First-principles data

PBE gives BaSi (space group I4_1/amd, no. 141) a volume of 32.1 Å³/atom. Measurements on BaSi (Cmcm) find a volume of 30.97 Å³/atom (diffraction).